Computed values

ordered Hg0.25Zn0.75Te (P1, #1), antimony-for-tellurium substitution (Sb_{Te}) (site 4 of 4), 1 out of 16 by OFR2 => calculated largest energy gap near the Fermi level 0.740 eV, calculated ε(lowest unoccupied) − ε(highest occupied) 0.000 eV
Cu3Ga3Se2Te4 (C2), Ni substituting for Cu (site 1 of 3), 1 in 6 by HSE06 => calculated largest energy gap near the Fermi level 1.141 eV, calculated ε(lowest unoccupied) − ε(highest occupied) 1.141 eV, cell spin magnetic moment 1 Bohr magnetons, largest on-site spin moment 0.946 Bohr magnetons
ordered Mg0.25Cd0.75S0.375Se0.625 (Cm, #8), gold-for-magnesium substitution (Au_{Mg}) (site 1 of 2), 1 out of 4 by LDA (remark: doubtful: the moment doesn't fit the electron count, so bands are partly filled on this k-mesh) => calculated largest energy gap near the Fermi level 0.434 eV, calculated ε(lowest unoccupied) − ε(highest occupied) 0.000 eV
Cu2ZnGeS3Te (Cm), Mg substituting for Cu, 1 in 8 by HSE06 => calculated largest energy gap near the Fermi level 0.866 eV, calculated ε(lowest unoccupied) − ε(highest occupied) 0.000 eV
RbAg3Se2 (P-3m1, #164) by RS-DDH => calculated largest energy gap near the Fermi level 3.011 eV, calculated ε(lowest unoccupied) − ε(highest occupied) 3.011 eV
CuInBrI3 (P1) by r2SCAN+D4 => calculated largest energy gap near the Fermi level 1.812 eV, calculated ε(lowest unoccupied) − ε(highest occupied) 1.812 eV
rock salt magnesia, rhodium-for-magnesium substitution (Rh_{Mg}), 1 out of 27 by HSE06 (remark: doubtful) => calculated largest energy gap near the Fermi level 2.694 eV; vs experimental value: undoped MgO (rock salt, Fm-3m): band gap 7.7 eV
Ag3TaSSe3 (R3m, #160) by B1WC => calculated largest energy gap near the Fermi level 2.486 eV, calculated ε(lowest unoccupied) − ε(highest occupied) 2.486 eV
Sn2TiO4 (P42/mbc) by MS1 => calculated largest energy gap near the Fermi level 1.296 eV, calculated ε(lowest unoccupied) − ε(highest occupied) 1.296 eV; vs experimental value: optical gap 1.5 eV (roughly, the onset of the photovoltage, at an unstated temperature, by surface photovoltage spectroscopy, on a powder)
Sr2H3B5O11 (C2, #5) by DSH => calculated largest energy gap near the Fermi level 9.803 eV, calculated ε(lowest unoccupied) − ε(highest occupied) 9.803 eV
fergusonite lutetium orthoniobate (C2/c, #15), rhenium-for-lutetium substitution (Re_{Lu}), 1 out of 4 by sX-LDA => calculated largest energy gap near the Fermi level 1.503 eV, calculated ε(lowest unoccupied) − ε(highest occupied) 1.103 eV, cell spin magnetic moment 2 Bohr magnetons, largest on-site spin moment 2.408 Bohr magnetons
KLiPdCl6 (P312, #149) by PBEsol => calculated largest energy gap near the Fermi level 1.552 eV, calculated ε(lowest unoccupied) − ε(highest occupied) 1.552 eV
KSrBr3 (R-3, #148), neutral vacancy on the strontium sublattice (V_{Sr}), cell size N_atoms = 30 by vdW-DF3-opt2 => calculated largest energy gap near the Fermi level 2.025 eV, calculated ε(lowest unoccupied) − ε(highest occupied) 2.025 eV
stannite Cu2HgSnTe4 by HSE06 (remark: doubtful) => calculated largest energy gap near the Fermi level 0.436 eV, calculated ε(lowest unoccupied) − ε(highest occupied) 0.436 eV
Ga6AlN7 (Cm, #8) by r2SCAN0 => calculated largest energy gap near the Fermi level 4.347 eV, calculated ε(lowest unoccupied) − ε(highest occupied) 4.347 eV
Sr3SSe2 (P-3m1, #164), neutral vacancy on the sulfur sublattice (V_{S}), cell size N_atoms = 24 by HSE06 => calculated largest energy gap near the Fermi level 2.078 eV, calculated ε(lowest unoccupied) − ε(highest occupied) 0.738 eV
Ba4Ti3O10 (Fmm2, #42), vanadium-for-titanium substitution (site 1 of 2), 1 out of 6 by Hartree-Fock => calculated largest energy gap near the Fermi level 12.54 eV, calculated ε(lowest unoccupied) − ε(highest occupied) 12.54 eV
K4BeP2 (R-3m, #166), germanium-for-phosphorus substitution (Ge_{P}), 1 out of 14 by HSE06 (remark: doubtful) => calculated largest energy gap near the Fermi level 0.817 eV
Ca2Ga2O5 (Ima2, #46), cadmium-for-calcium substitution (Cd_{Ca}), 1 out of 8 by PBEsol => calculated largest energy gap near the Fermi level 2.151 eV, calculated ε(lowest unoccupied) − ε(highest occupied) 2.151 eV
LaLuCu2O2Se2 (P4mm, #99), phosphorus-for-selenium substitution (P_{Se}) (site 2 of 2), 1 out of 8 by PBEsol => calculated largest energy gap near the Fermi level 0.910 eV, calculated ε(lowest unoccupied) − ε(highest occupied) 0.000 eV
ordered In0.4Al0.6As0.6Sb0.4 (Imm2, #44), tin-for-antimony substitution (Sn_{Sb}) (next to 4 Al), 1 out of 10 by r2SCAN => calculated largest energy gap near the Fermi level 0.692 eV, calculated ε(lowest unoccupied) − ε(highest occupied) 0.000 eV
Cd6Se5Te (Pmm2, #25), neutral interstitial tellurium (Te_{i}), cell size N_atoms = 24 by GW (G0W0 from r2SCAN) => calculated largest energy gap near the Fermi level 1.022 eV, calculated ε(lowest unoccupied) − ε(highest occupied) 1.022 eV
ordered Sn0.125Si0.875C (Pmm2, #25) by PBEsol => calculated largest energy gap near the Fermi level 0.865 eV, calculated ε(lowest unoccupied) − ε(highest occupied) 0.865 eV
BaGa2Se4 (Cccm), I substituting for Se (site 1 of 2), 1 in 16 by HSE06 => calculated largest energy gap near the Fermi level 2.280 eV, calculated ε(lowest unoccupied) − ε(highest occupied) 0.000 eV
Ba3MgTaNbO9 (P3m1, #156) by LDA => calculated largest energy gap near the Fermi level 2.925 eV, calculated ε(lowest unoccupied) − ε(highest occupied) 2.925 eV
ordered Cd0.25Hg0.25Zn0.5S (Pm, #6) by HSE06 => calculated largest energy gap near the Fermi level 1.834 eV, calculated ε(lowest unoccupied) − ε(highest occupied) 1.834 eV
RbSb (P212121, #19) by HSE06 => calculated largest energy gap near the Fermi level 1.093 eV, calculated ε(lowest unoccupied) − ε(highest occupied) 1.093 eV; vs experimental value: band gap 0.88 eV
FrNa2SbS4 (I-42m, #121) by HSE12 => calculated largest energy gap near the Fermi level 3.858 eV, calculated ε(lowest unoccupied) − ε(highest occupied) 3.858 eV
Cu2MnZrS4 (Fmm2) by PBEsol => calculated largest energy gap near the Fermi level 0.856 eV, calculated ε(lowest unoccupied) − ε(highest occupied) 0.856 eV
TlCdF2Cl (P4mm, #99) by HSE06 => calculated largest energy gap near the Fermi level 3.657 eV, calculated ε(lowest unoccupied) − ε(highest occupied) 3.657 eV
PbCd3Se2Te2 (Cm, #8), chlorine-for-selenium substitution (Cl_{Se}) (4-fold site), 1 out of 8 by HSE06 => calculated largest energy gap near the Fermi level 1.459 eV, calculated ε(lowest unoccupied) − ε(highest occupied) 0.000 eV
ordered Hg0.5Zn0.5S0.75Se0.25 (Cm, #8) by vdW-DF3-opt2 => calculated largest energy gap near the Fermi level 0.201 eV, calculated ε(lowest unoccupied) − ε(highest occupied) 0.201 eV